{"compound": "cassiterite (SnO2)", "method": "AM05", "second-order elastic constant C33 [GPa]": 403, "second-order elastic constant C44 [GPa]": 90.0, "second-order elastic constant C66 [GPa]": 189, "measured": "C33 = 449.6 GPa (single crystal), C44 = 103.1 GPa (cassiterite (rutile structure), 298 K), C66 = 207.4 GPa (single crystal)"}
{"compound": "K2O2", "space_group": "Cmce", "method": "rev-vdW-DF2", "calculated band gap E_g [eV]": 2.41}
{"compound": "OsCa3LiO6", "space_group": "R-3c", "method": "r2SCAN0", "T_D [K]": 516}
{"compound": "cubic Laves phase Ir2Ho", "method": "MACE-MPA-0 (a learned potential that was trained on PBE), at its own relaxed structure and not DFT's", "atomic volume [Å³ per atom]": 18.0, "measured": "volume = 17.60 Å³/atom (diffraction)"}
{"compound": "hcp Hf", "method": "DFT-PBE", "lattice parameter along the a axis [Å]": 3.204, "c lattice constant [Å]": 5.069, "measured": "a = 3.2, c = 5.08 Å (hcp)"}
{"compound": "SrMg3SiN4", "space_group": "I41/a", "method": "HSEsol", "calculated band gap E_g [eV]": 3.86, "measured": "optical gap = 3.9 eV (tetragonal, UCr4C4-type)"}
{"compound": "Ru4LaP12", "space_group": "Im-3", "method": "HSE06+D3", "formation energy per atom [eV per atom]": -0.95}
{"compound": "ZrCuRbS3", "space_group": "Cmcm", "method": "AM05", "atomic volume [Å³ per atom]": 22.3}
{"compound": "Al4BaSe7", "space_group": "Pc", "method": "revPBE+D3", "atomic volume [Å³ per atom]": 25.3, "measured": "volume = 25.32 Å³/atom (93 K, diffraction)"}
{"compound": "Heusler Ru2TiSn", "space_group": "Fm-3m", "method": "vdW-DF2", "formation energy per atom [eV per atom]": -0.41}
{"compound": "C15 Pt2Er", "method": "SCAN", "atomic volume [Å³ per atom]": 17.8, "measured": "volume = 18.11 Å³/atom (diffraction)"}
{"compound": "GaMnFe2", "space_group": "Fm-3m", "method": "LAK", "spin contribution to the Fe magnetic moment [Bohr magnetons]": 3.13, "spin contribution to the Mn magnetic moment [Bohr magnetons]": 3.71}